PET-OMat-S (machine-learned potential) run on La2Pd4Pt2Al (C2/m) (remark: without LO-TO splitting) finished: highest optical phonon frequency at Γ = 368 cm^-1
DFT-PBEsol run on Ge2SeTe, nanosheet, under an in-plane biaxial strain of -0.75% (remark: without LO-TO splitting) finished: highest optical phonon frequency at Γ = 225 cm^-1
SevenNet-l3i5 (machine-learned potential) run on CuHgAlSe3 (Cm, No. 8) (remark: without LO-TO splitting) finished: highest optical phonon frequency at Γ = 347 cm^-1
PET-OMat-S (machine-learned potential) run on Ti4MoPt3 (P4/mmm, No. 123) (remark: without LO-TO splitting) finished: highest optical phonon frequency at Γ = 307 cm^-1
MACE-MPA-0 (machine-learned potential) run on Sr4Cd5La (P4/mmm, No. 123) (remark: without LO-TO splitting) finished: highest optical phonon frequency at Γ = 98 cm^-1
rev-vdW-DF2 run on orthorhombic SiSe2, (001) plane strained biaxially by -3% (remark: without LO-TO splitting) finished: highest optical phonon frequency at Γ = 482 cm^-1 [expt.: unstrained SiSe2 (bulk chain structure of edge-sharing tetrahedra, Ibam): highest zone-centre phonon = 515 cm⁻¹ (Raman)]
DFT-PBEsol run on KLaHf2O6 (P4/mmm, No. 123) (remark: without LO-TO splitting) finished: highest optical phonon frequency at Γ = 785 cm^-1
PET-OMat-S (machine-learned potential) run on MoPt5Cu4 (P4/mmm) (remark: without LO-TO splitting) finished: highest optical phonon frequency at Γ = 222 cm^-1
PET-OMat-S (machine-learned potential) run on Co5Ga6 (Immm) (remark: without LO-TO splitting) finished: highest optical phonon frequency at Γ = 274 cm^-1
DFT-PBEsol run on CuBiO2 (P63/mmc) (remark: without LO-TO splitting) finished: highest optical phonon frequency at Γ = 690 cm^-1
SevenNet-l3i5 (machine-learned potential) run on Au2Ag3 (R-3m, No. 166) (remark: without LO-TO splitting) finished: highest optical phonon frequency at Γ = 144 cm^-1
SevenNet-l3i5+D3(BJ) (machine-learned potential) run on BaAg2GeSSe3 (P1, No. 1) (remark: without LO-TO splitting) finished: highest optical phonon frequency at Γ = 337 cm^-1
MACE-MPA-0 (machine-learned potential) run on Sc10Sb3As5Te2 (Amm2, No. 38) (remark: without LO-TO splitting) finished: highest optical phonon frequency at Γ = 247 cm^-1
PET-MAD-S 1.6 (machine-learned potential) run on TlAlPo2 (I4/mcm) (remark: without LO-TO splitting) finished: highest optical phonon frequency at Γ = 321 cm^-1
SevenNet-0 (machine-learned potential) run on Nb6WSi (Pm-3, No. 200) (remark: without LO-TO splitting) finished: highest optical phonon frequency at Γ = 231 cm^-1
SevenNet-0 (machine-learned potential) run on Ag3ReF7 (Cm) (remark: without LO-TO splitting) finished: highest optical phonon frequency at Γ = 535 cm^-1
DFT-PBEsol run on URuSb2 (P4/nmm, No. 129) (remark: without LO-TO splitting) finished: highest optical phonon frequency at Γ = 207 cm^-1
MACE-MPA-0 (machine-learned potential) run on NbNi (P4/mmm, No. 123) (remark: without LO-TO splitting) finished: highest optical phonon frequency at Γ = 183 cm^-1
HSE06+D3 run on CSe2 (P42/mnm), at 0.5 GPa (remark: without LO-TO splitting) finished: highest optical phonon frequency at Γ = 1313 cm^-1
DFT-PBEsol run on La2SiO2 (I4/mmm, No. 139) (remark: without LO-TO splitting) finished: highest optical phonon frequency at Γ = 461 cm^-1
DFT-PBEsol run on ZrGa12 (Fm-3m, No. 225) (remark: without LO-TO splitting) finished: highest optical phonon frequency at Γ = 320 cm^-1
DFT-PBEsol run on Ti3In5 (Cmmm, No. 65) (remark: without LO-TO splitting) finished: highest optical phonon frequency at Γ = 260 cm^-1
PET-OMat-S (machine-learned potential) run on Sc6CoNi (Pmmm, No. 47) (remark: without LO-TO splitting) finished: highest optical phonon frequency at Γ = 238 cm^-1
PET-OMat-S (machine-learned potential) run on Sc2RuRhCo4C2 (I4/mmm, No. 139) (remark: without LO-TO splitting) finished: highest optical phonon frequency at Γ = 724 cm^-1
r2SCAN+D3(BJ) run on C3H6N8 (P-1, No. 2), 0.5 GPa (remark: without LO-TO splitting) finished: highest optical phonon frequency at Γ = 3525 cm^-1
DFT-PBEsol run on NbWMo2 (Fm-3m) (remark: without LO-TO splitting) finished: highest optical phonon frequency at Γ = 251 cm^-1
MACE-MPA-0 (machine-learned potential) run on HfAu8 (I4/mmm) (remark: without LO-TO splitting) finished: highest optical phonon frequency at Γ = 121 cm^-1
DFT-PBEsol run on Rb2Hg3Ti2S8 (P-1) (remark: without LO-TO splitting) finished: highest optical phonon frequency at Γ = 437 cm^-1
PET-OMat-S (machine-learned potential) run on CoAuCu2In8 (I4/mmm, No. 139) (remark: without LO-TO splitting) finished: highest optical phonon frequency at Γ = 185 cm^-1
SevenNet-0 (machine-learned potential) run on Zr2Nb4FeAs2 (Amm2, No. 38) (remark: without LO-TO splitting) finished: highest optical phonon frequency at Γ = 213 cm^-1
SevenNet-0 (machine-learned potential) run on AlB3N3P (Amm2) (remark: without LO-TO splitting) finished: highest optical phonon frequency at Γ = 1047 cm^-1
PET-MAD-S 1.6+D3(BJ) (machine-learned potential) run on CCl3F3Si (C2/m), at 6 GPa (remark: without LO-TO splitting) finished: highest optical phonon frequency at Γ = 1185 cm^-1